Calculated properties

r2SCAN predicts that CoPt3Cu (R3m) has a rigidity modulus of 90 GPa and a Young's modulus E of 238 GPa.

r2SCAN gives CoNi3Si6P2 (R-3m, #166) a net spin moment of 0.00 μB per atom.

HSE06 gives Na3Ba4AgTe3SeF4 (Cm, #8) a calculated band-gap energy (incl. SOC) of 2.85 eV.

OFR2 predicts that iron carbide (P6322, #182) has a maximum magnetic moment on an individual atom of 1.99 μ_B, a μ_0M of 1.81 T, an abs(P(E_F)) of 24 % and a ferromagnetic stabilization energy relative to the lowest competing magnetic order of 84 meV per magnetic atom. Experimentally, Fe3C (Pnma) has a saturation magnetisation of 1.5 T.

r2SCAN gives the (211) surface of Ta2WB2 (P4/mbm) a WF of 4.25 eV.

r²SCAN+U gives a neutral O vacancy in YCu3Ti4O12 (Im-3) (O-rich) a defect formation energy of 4.23 eV.

r2SCAN gives GeSi2O6 (Pbcn, #60) an enthalpy of formation of -2.52 eV atom⁻¹.

r²SCAN+rVV10 gives a neutral S vacancy in CsTaMoSe2S2 (Pmm2, #25) a vacancy-induced change in total magnetic moment of 0.00 μ_B.

r2SCAN gives calcium magnesium carbonate (P-4n2, #118) an average volume per atom of 12.1 Å³/atom. In the lab, CaMg(CO3)2 (R-3) shows a volume of 10.67 Å³/atom (297 K, diffraction).

r²SCAN+rVV10 predicts that Dy2CF2 (P-3m1, #164) has a rigidity modulus of 81 GPa and a Young's modulus E of 203 GPa.

an estimate of Ce³⁺'s light (PBEsol ΔSCF and a learned potential's force constants) gives KGd3O2NI3 (C2/m, #12) (site: Gd3) an estimated Stokes shift of the Ce³⁺ emission of 0.30 eV and an estimated FWHM of each of the two Ce³⁺ emission bands at 300 K of 237 meV.

the study of doping limits (r²SCAN, against HSE06's band edges) gives Gd2S3-type scandium(III) oxide an n-type Fermi-level pinning position below the conduction band edge of -0.78 eV, a p-type doping limit above the VBM of 1.04 eV and a minimum of the electron and hole doping limits of -0.78 eV.

the study of a defect (r²SCAN, along one configuration coordinate) gives substitutional N on the O site in β-hafnium molybdate a defect Huang-Rhys factor S of 11.5 and a room-temperature spectral width of the acceptor emission of 0.66 eV.

r2SCAN gives SrNb3Br9 (P-1, #2) a compression modulus of 9 GPa.

r2SCAN predicts that Ca2Ir2O7 (Fd-3m) has an average volume per atom of 12.0 Å³/atom.

r2SCAN gives PdHf18Sn5O48 (C2, #5) an average volume per atom of 12.1 Å³/atom.

r²SCAN+D4 predicts that B4As4S7 (P-1, #2) has a calculated bandgap of 2.32 eV.

r2SCAN gives K4Li25 (I-43m, #217) (face: (1 0 0)) (remark: with most of the surface rearranged) a Wulff-shape surface energy Σγ_hkl A_hkl/ΣA_hkl of 0.29 J m⁻², a Wulff shape flatness of 1, a degree of elongation of the equilibrium particle shape of 1, an equilibrium crystal shape (ECS) sphericity Ψ of 0.98, a ΔE_f (5 nm particle) of 0.160 eV atom⁻¹ and an area fraction of {100} facets in the Wulff shape of 20 %.

r²SCAN+rVV10 predicts that K12OS5 (P-62m, #189) has a density of 2.16 g/cm3, a formation energy with respect to competing phases of 30 meV/atom and a cohesive energy of 2.86 eV atom⁻¹.

r2SCAN gives Ti2RuIr2GeSi (Cc, #9) an average volume per atom of 15.0 Å³/atom.

HSE06 predicts that InAl3Sb4 (Pmc21) has a calculated E_g (direct) of 1.32 eV.

HSEsol gives Ag16In16PSe15S15At (P1, #1) a net spin moment of 0.00 μB per atom.

r2SCAN predicts that TaPd5Te2 (I4/mmm, #139) has a compression modulus of 44 GPa.

r2SCAN predicts that MnRh2ZnSb (I4/mmm) has a maximum magnetic moment on an individual atom of 4.14 μ_B, a μ_0M of 0.00 T, an abs(P(E_F)) of 0.00 % and a ferromagnetic stabilization energy relative to the lowest competing magnetic order of -8 meV per magnetic atom.